Task: estimate the BEEF-vdW result for CrFe2S4 (space group Cm) (remark: doubtful: the cells may be in different spin or electronic states, so their differences needn't come from the stated change).
Answer: average DOS within approximately ±0.2 eV of the Fermi level 0.971 states/eV per atom

Task: estimate the SCAN result for trigonal LaIrSbO6 (space group No. 149) ((0001)-plane biaxial strain: -4.5%).
Answer: average DOS within approximately ±0.2 eV of the Fermi level 0.473 states/eV per atom, spin polarization near EF -97.99 % and highest spin moment of any atom 0.648 μB

Task: estimate the HSE result for LiPt3 (space group Pm-3m).
Answer: average DOS within approximately ±0.2 eV of the Fermi level 0.357 states/eV per atom

Task: estimate the r²SCAN result for tetragonal BaZnCd6 (space group No. 123) ((110)-plane biaxial strain: +2%).
Answer: average DOS within approximately ±0.2 eV of the Fermi level 0.456 states/eV per atom, E_strain 3.538 meV atom⁻¹ and average in-plane normal stress (+ tensile, − compressive) 1.129 GPa

Q: What does GGA-PBEsol give for trigonal Pt3Zn2Sn (space group No. 164)?
A: The average DOS within approximately ±0.2 eV of the Fermi level is 0.436 states/eV per atom.

Q: What does GGA-PBEsol give for tetragonal LaNiGa5 (space group No. 123)?
A: The average DOS within approximately ±0.2 eV of the Fermi level is 0.413 states/eV per atom, the Voigt–Reuss–Hill shear modulus is 50.63 GPa, the Young's modulus (Voigt–Reuss–Hill average) is 126.6 GPa, the elastic modulus C11 is 165.1 GPa, the elastic modulus C12 is 39.07 GPa and the elastic modulus C13 is 47.06 GPa.

Task: estimate the r2SCAN+D3(BJ) result for hexagonal titanium diselenide (TiSe2) (space group No. 186) ((0001)-plane biaxial strain: +1.6%).
Answer: average DOS within approximately ±0.2 eV of the Fermi level 0.237 states/eV per atom, E_strain 4.630 meV atom⁻¹ and average in-plane normal stress (+ tensile, − compressive) 2.117 GPa

Q: What does r²SCAN give for Zr3Ta3Si4 (space group Amm2)?
A: The average DOS within approximately ±0.2 eV of the Fermi level is 0.294 states/eV per atom.

Q: What does GGA-PBEsol give for orthorhombic bismuth (Bi) (space group No. 62) (starting from the orthorhombic Pnma phase) (remark: doubtful: the k-mesh, or the interpolation on it, may be too coarse)?
A: The average DOS within approximately ±0.2 eV of the Fermi level is 0.449 states/eV per atom and the mean carrier speed at the Fermi energy is 6.068 10⁵ m/s.

Task: estimate the AM05 result for cubic ordered PuAs0.75P0.25 (space group No. 221) ((001)-plane biaxial strain: +1.5%).
Answer: average DOS within approximately ±0.2 eV of the Fermi level 3.953 states/eV per atom, spin polarization near EF 97.81 % and highest spin moment of any atom 4.920 μB

Q: What does r²SCAN give for Y4SeTe5 (space group C2/m)?
A: The average DOS within approximately ±0.2 eV of the Fermi level is 0.067 states/eV per atom, the Voigt–Reuss–Hill shear modulus is 20.11 GPa, the Young's modulus (Voigt–Reuss–Hill average) is 50.32 GPa, the Hill-averaged Poisson ratio is 0.251, the longitudinal acoustic velocity (polycrystalline average) is 3.405 km s⁻¹ and the transverse sound velocity vt of the polycrystalline aggregate is 1.963 km s⁻¹.

Q: What does MS2 give for trigonal HfTaSnSe6 (space group No. 156)?
A: The average DOS within approximately ±0.2 eV of the Fermi level is 0.285 states/eV per atom.

Q: What does optB88-vdW give for PtPdSi2 (space group P21/m) (-3% biaxial strain in the (100) plane, other dimensions held)?
A: The average DOS within approximately ±0.2 eV of the Fermi level is 0.243 states/eV per atom, the E_strain is 33.26 meV atom⁻¹ and the average in-plane normal stress (+ tensile, − compressive) is -12.38 GPa.

Q: What does GGA-PBEsol give for tetragonal Nb8V (space group No. 139) (-0.8% strain applied along the [001] axis)?
A: The average DOS within approximately ±0.2 eV of the Fermi level is 1.459 states/eV per atom, the E_strain is 0.627 meV atom⁻¹ and the σ (uniaxial, tension positive) is -1.395 GPa.

Q: What does r2SCAN+SOC give for tetragonal FeAlSn (space group No. 107)?
A: The average DOS within approximately ±0.2 eV of the Fermi level is 0.165 states/eV per atom, the highest spin moment of any atom is 1.397 μB and the maximum absolute local orbital moment is 0.031 μB.

Q: What does DFT-LDA give for hexagonal Cu3Al (space group No. 194)?
A: The average DOS within approximately ±0.2 eV of the Fermi level is 0.315 states/eV per atom.

Q: What does optB88-vdW give for orthorhombic Ce2N2Cl5 (space group No. 65) (remark: doubtful: the cell isn't fully relaxed)?
A: The average DOS within approximately ±0.2 eV of the Fermi level is 1.094 states/eV per atom.

Task: estimate the optB88-vdW result for orthorhombic IrCo2RuSi4 (space group No. 47).
Answer: average DOS within approximately ±0.2 eV of the Fermi level 0.459 states/eV per atom

Task: estimate the TM result for orthorhombic Zr3PbC (space group No. 63) (lattice fixed to that of Zr3GaC).
Answer: average DOS within approximately ±0.2 eV of the Fermi level 0.504 states/eV per atom

Q: What does revTPSS give for LaTiO3 (space group P3m1)?
A: The average DOS within approximately ±0.2 eV of the Fermi level is 0.434 states/eV per atom, the spin polarization near EF is 99.91 % and the highest spin moment of any atom is 0.864 μB.
In experiments on LaTiO3 (orthorhombically distorted perovskite, Pnma), the ordered moment is 0.46 μB (for Ti, neutron scattering).

Q: What does PBEsol+SOC give for TaAsSe (space group P4/nmm)?
A: The average DOS within approximately ±0.2 eV of the Fermi level is 0.735 states/eV per atom.

Task: estimate the DFT-LDA result for HgRhSi2 (space group P4/nmm).
Answer: average DOS within approximately ±0.2 eV of the Fermi level 0.295 states/eV per atom

Q: What does GGA-PBEsol give for monoclinic Hf2MoSi2 (space group No. 12) (lattice fixed to that of Hf2FeSi2)?
A: The average DOS within approximately ±0.2 eV of the Fermi level is 0.632 states/eV per atom.

Q: What does HSE give for NdCuIn3 (space group I4mm)?
A: The average DOS within approximately ±0.2 eV of the Fermi level is 0.252 states/eV per atom, the spin polarization near EF is -1.88 % and the highest spin moment of any atom is 3.094 μB.

Task: estimate the LAK result for hexagonal titanium digermanide (TiGe2) (space group No. 180).
Answer: average DOS within approximately ±0.2 eV of the Fermi level 0.422 states/eV per atom

Q: What does r2SCAN+D3(BJ) give for AuAgBr5 (space group C2/m) (-1.6% biaxial strain in the (100) plane)?
A: The average DOS within approximately ±0.2 eV of the Fermi level is 0.239 states/eV per atom, the E_strain is 2.983 meV atom⁻¹ and the average in-plane normal stress (+ tensile, − compressive) is -0.972 GPa.

Task: estimate the DFT-LDA result for double perovskite strontium copper tungstate.
Answer: average DOS within approximately ±0.2 eV of the Fermi level 0.308 states/eV per atom

Task: estimate the GW (G0W0@PBE) result for CsCl-type IrAl ((111)-plane biaxial strain: -0.75%).
Answer: average DOS within approximately ±0.2 eV of the Fermi level 0.237 states/eV per atom

Task: estimate the HSE result for hexagonal Hf3Zr3NiSb2 (space group No. 189).
Answer: average DOS within approximately ±0.2 eV of the Fermi level 0.471 states/eV per atom

Q: What does DFT-LDA give for monoclinic MgCd2Ni2O5 (space group No. 8)?
A: The average DOS within approximately ±0.2 eV of the Fermi level is 0.372 states/eV per atom, the spin polarization near EF is -15.36 % and the highest spin moment of any atom is 1.124 μB.

Task: estimate the HSE result for hexagonal VNiGe (space group No. 187).
Answer: average DOS within approximately ±0.2 eV of the Fermi level 0.524 states/eV per atom and mean carrier speed at the Fermi energy 4.357 10⁵ m/s

Q: What does r2SCAN+rVV10 give for monoclinic CoPb (space group No. 12)?
A: The average DOS within approximately ±0.2 eV of the Fermi level is 0.708 states/eV per atom.